Within PBEsol, Hf2ZrTiO8 in P-42m (+1% biaxial strain in the (001) plane) is found to have a static dielectric constant of 31.4.
B11 TiAu in No. 129 (-0.8% uniaxial strain along [001]) was studied in HSE06, where its density of states within about 0.2 eV of the Fermi energy equals 0.391 states/eV per atom and its average Fermi velocity equals 5.789 10⁵ m/s.
Within TM, Sb2O3 in No. 186 is found to have an orientationally averaged effective hole mass (harmonic average) of 0.888 m_e.
Within HSE06, coesite (SiO2) (-2.4% uniaxial strain along [001]) is found to have a first-shell Si bond distance (max.) of 1.621 Å.
Sr4AuHg3 in No. 25 was studied in HSE06, where its density of states within about 0.2 eV of the Fermi energy equals 0.637 states/eV per atom.
ScRhIn5 in No. 123 (-0.5% uniaxial strain along [100]) was studied in PET-MAD-S 1.6 (machine-learned potential), where its volume per atom equals 21.8 Å^3/atom.
Ni8Al in I4/mmm was studied in PBEsol, where its volume per atom equals 10.6 Å^3/atom.
Sr2BiTaO6 in No. 12 was studied in PBEsol, where its mean bond length between the Sr site and its 5 nearest neighbours equals 2.543 Å.
BiAs3Se6 in P21/m (-0.75% biaxial strain in the (001) plane) was studied in HSE06, where its first-shell Bi bond distance (max.) equals 3.801 Å.
Within PBEsol, Ba3As2O8 in R-3m (on the lattice of Ba3Nb2O8) is found to have an orientationally averaged effective hole mass (harmonic average) of 2.344 m_e.
Within HSE06+D3, C4H6N2S2Ge in No. 59 (on the lattice of C4H6N2S2Sn) is found to have a calculated bandgap of 4.57 eV.
Within r2SCAN+D3(BJ), In2TeSe in No. 156 is found to have a volume per atom of 32.6 Å^3/atom.
Within PET-OMAD-S (machine-learned potential), Ge5SnSe4Te2 in No. 25 is found to have a ΔE_f of -0.05 eV per atom.
Within r2SCAN, HfZrCuNiSn4 in No. 25 is found to have a density of 9.161 g/cm3, an average nearest-neighbour interatomic distance of 2.765 Å, an a-axis length of 4.180 Å, a cell parameter along the b axis of 4.217 Å, a cell length c of 8.913 Å and a mean bond length between the Ni site and its 12 nearest neighbours of 2.841 Å.
Within HSE06, HgCuO in No. 11 is found to have a calculated direct gap E_g,dir of 0.854 eV.
Within MACE-MPA-0 (machine-learned potential), Ba4RhP in No. 12 (+0.8% biaxial strain in the (001) plane) is found to have an energy relative to the unstrained structure of 0.347 meV/atom and an average in-plane stress (tensile positive) of 0.147 GPa.
Within r2SCAN, AgC2N3 in No. 62 (+2.4% biaxial strain in the (100) plane) is found to have an energy relative to the unstrained structure of 0.318 meV/atom and an average in-plane stress (tensile positive) of 0.435 GPa.
Within r2SCAN, Nb2Rh2In in I4/mmm is found to have a ΔE_f of -0.41 eV per atom.
Co2AgSi4 in R-3m was studied in LDA, where its volume per atom equals 13.6 Å^3/atom.
W2MoO6 in No. 162 was studied in PBEsol (remark: doubtful: the average over energy may be far from the value at the Fermi level itself, and can even change the other way), where its density of states within about 0.2 eV of the Fermi energy equals 0.428 states/eV per atom.
Within HSE06, LaHfPO6 in No. 149 (on the lattice of LaHfSbO6) is found to have an electron effective mass of 0.55 m_e.
Within HSE06+D3(BJ), In2CAt2 in No. 164 is found to have a calculated bandgap of 0.00 eV.
As measured, Al4SiC4 (hexagonal, P63mc) at ambient pressure has a density of 3.03 g/cm³. As measured, Al4SiC4 (hexagonal wurtzite-type Al4SiC4, P63mc) at ambient pressure has a = 3.281, c = 21.704 Å (single crystal, XRD and TEM). hexagonal Al4SiC4 (at 1.5 GPa) was studied in HSE06, where its a-axis length equals 3.261 Å, its cell length c equals 21.61 Å, its density equals 3.072 g/cm3, its average nearest-neighbour interatomic distance equals 1.929 Å, its shortest bond length from Al to its first coordination sphere equals 1.902 Å and its first-shell Al bond distance (max.) equals 2.136 Å.
AgMoP2S6 in No. 13 was studied in LDA, where its density of states within about 0.4 eV of the Fermi energy equals 0.197 states/eV per atom.
Ba3SrO4 in Cmmm was studied in revM11, where its calculated direct gap E_g,dir equals 8.609 eV.
Within r2SCAN, TiNb3Co7Cu in No. 160 (-4.5% uniaxial strain along [11-20]) (remark: doubtful: the average over energy may be far from the value at the Fermi level itself, and can even change the other way) is found to have a density of states within about 0.4 eV of the Fermi energy of 1.300 states/eV per atom.
Within r2SCAN, In3Al2As3Sb2 in No. 44 is found to have a volume per atom of 28.7 Å^3/atom.
Ti4InPbN2 in No. 187 was studied in r2SCAN, where its volume per atom equals 14.9 Å^3/atom.
Co8Ag in No. 139 was studied in PBEsol+SOC, where its net magnetization equals 1.49 Bohr magnetons per atom.
Measurements on C8H16N2O8S2 (P-1) find a = 5.254, b = 6.59, c = 10.342 Å (single crystal, 125 K, single-crystal X-ray diffraction, on the paper's own axes). Within r2SCAN+D3(BJ), C8H16N2O8S2 in No. 2 (at 2 GPa) is found to have a cell parameter along the b axis of 6.264 Å, a cell length c of 9.915 Å, a density of 1.855 g/cm3, an average nearest-neighbour interatomic distance of 1.142 Å, a shortest bond length from N to its first coordination sphere of 1.024 Å and a first-shell N bond distance (max.) of 1.036 Å.
P3Te2S2 in No. 12 was studied in PBEsol, where its density of states within about 0.2 eV of the Fermi energy equals 0.368 states/eV per atom.
Within MS-B86bl, Pd5AuIn4 in No. 123 (+1% biaxial strain in the (100) plane) is found to have a density of states within about 0.2 eV of the Fermi energy of 0.345 states/eV per atom.